{"compound": "MnFePdNi5", "space_group": "Amm2", "system": "under uniaxial strain of -2.4% in the [010] direction", "method": "GGA-PBE", "lattice parameter along the a axis [Å]": 3.647, "b lattice parameter [Å]": 7.068, "cell length c [Å]": 7.342, "density [g/cc]": 8.962, "average nearest-neighbor distance ⟨dNN⟩ [Å]": 2.489, "shortest Fe–neighbor distance in the first coordination shell [Å]": 2.456}
{"compound": "PMnO3", "space_group": "P4mm", "system": "P = 5 GPa", "method": "GGA-PBEsol", "lattice parameter along the a axis [Å]": 3.673, "cell length c [Å]": 3.776, "density [g/cc]": 4.364, "average nearest-neighbor distance ⟨dNN⟩ [Å]": 1.853, "Mn-site bond distance averaged over the first neighbor shell [Å]": 1.742}
{"compound": "rammelsbergite (nickel diarsenide)", "space_group": "Pnnm", "system": "under biaxial strain of -0.8% in the (001) plane", "method": "r²SCAN", "lattice parameter along the a axis [Å]": 4.711, "b lattice parameter [Å]": 5.723, "cell length c [Å]": 3.584, "density [g/cc]": 7.168, "average nearest-neighbor distance ⟨dNN⟩ [Å]": 2.333, "shortest As–neighbor distance in the first coordination shell [Å]": 2.333, "experiment": "NiAs2 (Pnnm): a = 4.758, b = 5.795, c = 3.544 Å (on the paper's own axes); unstrained NiAs2 (rammelsbergite, Pnnm): density = 7.1 g/cm³ (specific gravity)"}
{"compound": "SnSiO4", "space_group": "Cmmm", "system": "under biaxial strain of +1.5% in the (001) plane", "method": "GGA-PBEsol", "lattice parameter along the a axis [Å]": 6.370, "b lattice parameter [Å]": 6.533, "cell length c [Å]": 2.928, "density [g/cc]": 5.745, "average nearest-neighbor distance ⟨dNN⟩ [Å]": 1.852, "shortest Si–neighbor distance in the first coordination shell [Å]": 1.790}
{"compound": "TiV2Co6Ni3", "space_group": "R-3m", "method": "GGA-PBE", "lattice parameter along the a axis [Å]": 5.038, "cell length c [Å]": 18.39}
{"compound": "K4CrPtF12", "space_group": "R-3m", "system": "under biaxial strain of +1.5% in the (0001) plane", "method": "GGA-PBE", "lattice parameter along the a axis [Å]": 6.077, "cell length c [Å]": 28.97, "density [g/cc]": 3.395, "average nearest-neighbor distance ⟨dNN⟩ [Å]": 2.142, "shortest F–neighbor distance in the first coordination shell [Å]": 1.844, "maximum first-shell F–neighbour separation r_max [Å]": 1.964}
{"compound": "cuprous aluminum chloride (CuAlCl4)", "space_group": "P2/m", "method": "PBE+D3(BJ)", "lattice parameter along the a axis [Å]": 5.767, "b lattice parameter [Å]": 3.463, "cell length c [Å]": 6.250, "density [g/cc]": 3.092, "average nearest-neighbor distance ⟨dNN⟩ [Å]": 2.349, "β (conventional cell) [degrees]": 91.93}
{"compound": "TaWMo2P4", "space_group": "Pmm2", "system": "+0.8% biaxial strain in the (001) plane", "method": "r²SCAN", "lattice parameter along the a axis [Å]": 3.236, "b lattice parameter [Å]": 3.280, "cell length c [Å]": 11.25, "density [g/cc]": 9.463, "average nearest-neighbor distance ⟨dNN⟩ [Å]": 2.476, "shortest Mo–neighbor distance in the first coordination shell [Å]": 2.466}
{"compound": "Sr2RuNbO6", "space_group": "C2/m", "method": "GGA-PBEsol", "lattice parameter along the a axis [Å]": 9.682, "b lattice parameter [Å]": 5.579, "cell length c [Å]": 5.617, "density [g/cc]": 6.250, "average nearest-neighbor distance ⟨dNN⟩ [Å]": 2.099, "β (conventional cell) [degrees]": 125.4}
{"compound": "GeZrO3", "space_group": "I4/m", "system": "P = 1 GPa", "method": "rev-vdW-DF2", "lattice parameter along the a axis [Å]": 12.55, "cell length c [Å]": 3.883, "density [g/cc]": 4.600, "average nearest-neighbor distance ⟨dNN⟩ [Å]": 1.930, "shortest Zr–neighbor distance in the first coordination shell [Å]": 1.943, "maximum first-shell Zr–neighbour separation r_max [Å]": 2.053}
{"compound": "molybdenum (Mo)", "space_group": "Im-3m", "method": "GGA-PBE", "lattice parameter along the a axis [Å]": 3.158, "density [g/cc]": 10.12, "average nearest-neighbor distance ⟨dNN⟩ [Å]": 2.735, "shortest interatomic distance involving Mo [Å]": 2.735, "experiment": "a = 3.15 Å, density = 10.2 g/cm³ (cubic)"}
{"compound": "Li2Ga2Se3S", "space_group": "Cm", "system": "under biaxial strain of -1% in the (001) plane", "method": "GGA-PBEsol", "lattice parameter along the a axis [Å]": 13.25, "b lattice parameter [Å]": 3.889, "cell length c [Å]": 6.841, "density [g/cc]": 4.031, "average nearest-neighbor distance ⟨dNN⟩ [Å]": 2.347, "shortest Ga–neighbor distance in the first coordination shell [Å]": 2.272}
{"compound": "2H-tungsten(IV) selenide", "system": "under uniaxial strain of -0.8% in the [1-100] direction", "method": "PBE+D3(BJ)", "lattice parameter along the a axis [Å]": 3.259, "cell length c [Å]": 12.79, "density [g/cc]": 9.604, "average nearest-neighbor distance ⟨dNN⟩ [Å]": 2.528, "shortest W–neighbor distance in the first coordination shell [Å]": 2.528, "maximum first-shell W–neighbour separation r_max [Å]": 2.534, "experiment": "unstrained WSe2 (2H, P63/mmc): a = 3.282, c = 12.937 Å; unstrained WSe2 (hexagonal, P63/mmc): density = 9 g/cm³"}
{"compound": "SnGeSb2Te5", "space_group": "Cm", "system": "under biaxial strain of -1% in the (010) plane", "method": "GGA-PBEsol", "lattice parameter along the a axis [Å]": 13.34, "b lattice parameter [Å]": 6.104, "cell length c [Å]": 9.394, "density [g/cc]": 6.498, "average nearest-neighbor distance ⟨dNN⟩ [Å]": 2.903, "shortest Te–neighbor distance in the first coordination shell [Å]": 2.823, "experiment": "unstrained SnGeSb2Te5 (trigonal, P-3m1): density = 6.46 g/cm³ (X-ray density)"}
{"compound": "ZrTaMn", "space_group": "Imma", "method": "GGA-PBE", "lattice parameter along the a axis [Å]": 5.240, "b lattice parameter [Å]": 5.560, "cell length c [Å]": 7.148, "density [g/cc]": 10.43, "average nearest-neighbor distance ⟨dNN⟩ [Å]": 2.719, "shortest Mn–neighbor distance in the first coordination shell [Å]": 2.616}
{"compound": "NaFeGeO4", "space_group": "P2_13", "method": "PBE+U", "lattice parameter along the a axis [Å]": 7.790}
{"compound": "Li2CdVF7", "space_group": "Imma", "method": "PBE+U", "lattice parameter along the a axis [Å]": 7.354, "b lattice parameter [Å]": 11.02, "cell length c [Å]": 7.054}
{"compound": "In2Ga3As5", "space_group": "Imm2", "system": "under biaxial strain of -1.6% in the (001) plane", "method": "r²SCAN", "lattice parameter along the a axis [Å]": 4.060, "b lattice parameter [Å]": 20.30, "cell length c [Å]": 5.945, "density [g/cc]": 5.513, "average nearest-neighbor distance ⟨dNN⟩ [Å]": 2.479, "shortest Ga–neighbor distance in the first coordination shell [Å]": 2.443}
{"compound": "CdZn2P2", "space_group": "P-42m", "system": "at 15 GPa", "method": "GGA-PBEsol", "lattice parameter along the a axis [Å]": 5.470, "cell length c [Å]": 5.629, "density [g/cc]": 6.017, "average nearest-neighbor distance ⟨dNN⟩ [Å]": 2.360, "shortest Cd–neighbor distance in the first coordination shell [Å]": 2.495, "maximum first-shell Cd–neighbour separation r_max [Å]": 2.814}
{"compound": "Na3IrMn2O6", "space_group": "C2/m", "method": "PBE+U", "lattice parameter along the a axis [Å]": 5.499, "b lattice parameter [Å]": 9.452, "cell length c [Å]": 5.677, "β (conventional cell) [degrees]": 109.2}
{"compound": "Y3MnCo", "space_group": "Pnnm", "method": "GGA-PBE", "lattice parameter along the a axis [Å]": 9.224, "b lattice parameter [Å]": 12.05, "cell length c [Å]": 4.211}
{"compound": "4H-germanium", "method": "GGA-PBEsol", "lattice parameter along the a axis [Å]": 4.004, "cell length c [Å]": 13.13, "density [g/cc]": 5.293, "average nearest-neighbor distance ⟨dNN⟩ [Å]": 2.451, "shortest interatomic distance involving Ge [Å]": 2.448, "experiment": "a = 3.99, c = 13.107 Å (4-layer polytype, powder X-ray diffraction refinement); Ge (diamond, Fd-3m): density = 5.36 g/cm³ (293 K)"}
{"compound": "stannite Cu2CoSiS4", "method": "GGA-PBEsol", "lattice parameter along the a axis [Å]": 5.113, "cell length c [Å]": 10.34, "density [g/cc]": 4.208, "average nearest-neighbor distance ⟨dNN⟩ [Å]": 2.195, "shortest Cu–neighbor distance in the first coordination shell [Å]": 2.248, "maximum first-shell Cu–neighbour separation r_max [Å]": 2.248, "experiment": "a = 5.269, c = 10.336 Å (295 K, powder XRD), density = 3.96 g/cm³ (tetragonal, calculated from X-ray cell)"}
{"compound": "TaSbCl", "space_group": "P3m1", "method": "PBE+D3(BJ)", "lattice parameter along the a axis [Å]": 3.150, "cell length c [Å]": 7.494, "density [g/cc]": 8.720, "average nearest-neighbor distance ⟨dNN⟩ [Å]": 2.670}
{"compound": "Na5Mn6O12", "space_group": "P1", "method": "PBE+U", "lattice parameter along the a axis [Å]": 6.294, "b lattice parameter [Å]": 7.019, "cell length c [Å]": 7.070}
{"compound": "CuPt-ordered InGaSb2", "space_group": "R3m", "system": "P = 3 GPa", "method": "GGA-PBE", "lattice parameter along the a axis [Å]": 4.438, "cell length c [Å]": 21.80, "density [g/cc]": 5.735, "average nearest-neighbor distance ⟨dNN⟩ [Å]": 2.679, "shortest Ga–neighbor distance in the first coordination shell [Å]": 2.635, "maximum first-shell Ga–neighbour separation r_max [Å]": 2.687}
{"compound": "Hf9V4Si", "space_group": "P6_3/mmc", "method": "GGA-PBE", "lattice parameter along the a axis [Å]": 8.491, "cell length c [Å]": 8.677}
{"compound": "SiS2-type beryllium dibromide", "system": "under uniaxial strain of -1.2% in the [001] direction", "method": "PBE+D3(BJ)", "lattice parameter along the a axis [Å]": 5.507, "b lattice parameter [Å]": 10.47, "cell length c [Å]": 5.433, "density [g/cc]": 3.578, "average nearest-neighbor distance ⟨dNN⟩ [Å]": 2.186, "shortest Be–neighbor distance in the first coordination shell [Å]": 2.186, "experiment": "BeBr2 (Ibam): a = 5.569, b = 10.405, c = 5.543 Å (diffraction, on the paper's own axes); unstrained BeBr2 (orthorhombic, Ibam): density = 3.465 g/cm³ (298 K)"}
{"compound": "Ti10FeSb5", "space_group": "I422", "method": "GGA-PBE", "lattice parameter along the a axis [Å]": 10.50, "cell length c [Å]": 5.232}
{"compound": "NbW3S8", "space_group": "Pmm2", "system": "+0.5% biaxial strain in the (010) plane", "method": "PBE+D3(BJ)", "lattice parameter along the a axis [Å]": 3.205, "b lattice parameter [Å]": 11.96, "cell length c [Å]": 5.560, "density [g/cc]": 7.018, "average nearest-neighbor distance ⟨dNN⟩ [Å]": 2.416, "shortest S–neighbor distance in the first coordination shell [Å]": 2.406}
{"compound": "HfZrNbN3", "space_group": "P-3m1", "method": "GGA-PBEsol", "lattice parameter along the a axis [Å]": 3.168, "cell length c [Å]": 15.45, "density [g/cc]": 10.01, "average nearest-neighbor distance ⟨dNN⟩ [Å]": 2.221}
{"compound": "SrCaSTe", "space_group": "R3m", "method": "GGA-PBE", "lattice parameter along the a axis [Å]": 4.384, "cell length c [Å]": 21.72, "density [g/cc]": 3.960, "average nearest-neighbor distance ⟨dNN⟩ [Å]": 3.038, "shortest S–neighbor distance in the first coordination shell [Å]": 2.975, "maximum first-shell S–neighbour separation r_max [Å]": 3.053}